DFT results

Formula; Space group; Case; Method; Remark; Result; measured
Cu2InAlOSe3; P1; -; PBEsol; -; average volume per atom 19.4 Å3/atom; -
ZrTiSi; I4/mmm; +2.4% biaxial strain in the (001) plane, other dimensions held; HSE06; -; lowest zone-center optical phonon frequency (negative if imaginary) 134.2 1/cm; -
BSH; P21/m, #11; -; rVV10; -; lowest zone-center optical phonon frequency (negative if imaginary) 57.89 1/cm; -
Al2SbAs; P4/mmm, #123; -; PBEsol; doubtful: the cell and its end members may not have kept one structure; E_mix (ref. AlAs and AlSb, both Fm-3m) 65.23 meV atom⁻¹; -
Li3As; Fm-3m, #225; -; r2SCAN; doubtful; "⟨dNN⟩ 2.632 angstrom; lattice constant a 6.078 angstrom; average nearest-neighbor distance around As (CN = 8) 2.632 angstrom"; a = 6.214 Å (powder X-ray diffraction)
TaAlRu3; Cmcm; -; PBEsol; -; "density of states within about 0.2 eV of the Fermi energy 0.638 states/eV per atom; G_Hill 112.6 GPa; Young's modulus E in the Hill approximation 295.7 GPa; Poisson's ratio (Hill) 0.313; longitudinal sound velocity vl (polycrystalline) 5.893 km s⁻¹; polycrystalline transverse sound velocity 3.077 km s⁻¹"; -
Ge3La2S6; R3m, #160; -; rVV10; -; formation enthalpy -1.10 eV atom⁻¹; -
In5P2As3; Cm, #8; -; r2SCAN+D3(BJ)-ATM; -; electron effective mass m* 0.04 m0; -
Cu3AlNi2; P3m1, #156; -; r2SCAN; -; formation enthalpy -0.04 eV atom⁻¹; -
GaAl3P2As2; Amm2, #38; -; PBEsol; -; calculated band gap 1.12 eV; -
Mo2Ru4AgAl; R-3m, #166; -; r2SCAN; -; average volume per atom 14.5 Å3/atom; -
HfSeTe; P3m1, #156; at 1.5 GPa; r2SCAN+D3(BJ); without LO-TO splitting; highest Γ-point phonon frequency 220 1/cm; -
Sc3Se2S2; C2/m, #12; -; MACE-MPA-0 (machine-learned potential); -; "G_Hill 42.27 GPa; Young's modulus E in the Hill approximation 101.6 GPa; Poisson's ratio (Hill) 0.201; longitudinal sound velocity vl (polycrystalline) 5.336 km s⁻¹; polycrystalline transverse sound velocity 3.264 km s⁻¹; Debye temperature from elastic constants 386.8 K"; -
BP; R-3m, #166; -; r2SCAN; -; formation enthalpy -0.39 eV atom⁻¹; BP (F-43m): formation enthalpy -115.5 kJ/mol (298 K, fluorine combustion calorimetry)
In3Bi2; P-3m1, #164; on the lattice of In3Sb2; LDA (VWN); -; density of states within about 0.2 eV of the Fermi energy 0.393 states/eV per atom; -
cubic KTaO3; -; -1.2% uniaxial strain along [001]; vdW-DF-C09; -; "energy difference ΔE with respect to the unstrained lattice 2.689 meV atom⁻¹; uniaxial stress (tension positive) -5.785 GPa"; -
ZrSSe; P21/m, #11; +0.75% biaxial strain in the (100) plane; GW (G0W0 from PBE); -; calculated direct gap Eg,dir 1.655 eV; -
CaPdZn6; P4/mmm, #123; -; r2SCAN; -; lowest zone-center optical phonon frequency (negative if imaginary) 29.09 1/cm; -
Ga2C; P63/mmc, #194; on the lattice of Al2C; HSE12+SOC; -; calculated band gap 0.53 eV; -
Mg2MnI6; C2/m, #12; -; r2SCAN+rVV10; -; average distance from the Mn site to its 6 nearest neighbors 2.905 angstrom; -
Nb2HfC3; Immm, #71; -; PBEsol+DMFT; -; "max. long-lived d moment (PM state) 0.000 Bohr magnetons; highest instantaneous on-site magnetic moment of the d electrons 1.650 Bohr magnetons; quasiparticle mass enhancement factor m*/mb 1.044"; -
SrCa3Zn6Ga2; R3m, #160; -; r2SCAN; -; lowest zone-center optical phonon frequency (negative if imaginary) 60.09 1/cm; -
LiAgGa2S4; I-4, #82; -; r2SCAN+SOC; -; formation enthalpy -0.93 eV atom⁻¹; -
ScZrRuCu; P4mm, #99; -; PBEsol; -; average volume per atom 16.6 Å3/atom; -